rhombohedral boron nitride, +2% strain applied along the [11-20] axis by DFT (LDA) -> atomic volume 8.8 Å3/atom; vs lab value: unstrained BN (F-43m): volume = 5.91 Å³/atom (diffraction)
Bi1 Cl6 Cs1 Cu2 (R-3, #148), at p = 0.5 GPa by DFT-r2SCAN -> atomic volume 32.3 Å3/atom
F5 K1 Zr1 (Immm, #71) by DFT-PBEsol -> atomic volume 20.2 Å3/atom; vs lab value: F5 K1 Zr1 (P-1): volume = 13.64 Å³/atom (293 K, diffraction)
Ga1 Ir1 La1 N1 (P4/nmm, #129) by DFT (LDA) -> atomic volume 16.7 Å3/atom
Cu1 Ir1 S4 Sn1 (Imma, #74) by DFT-PBEsol -> atomic volume 18.4 Å3/atom
ZnLaAg2 (R-3m) by DFT-HSE06 -> atomic volume 23.0 Å3/atom
As1 Ga4 N3 (P-43m, #215) by MS-B86bl -> atomic volume 14.1 Å3/atom
strontium telluride (P63/mmc, #194), at p = 3 GPa by optB88-vdW -> atomic volume 35.3 Å3/atom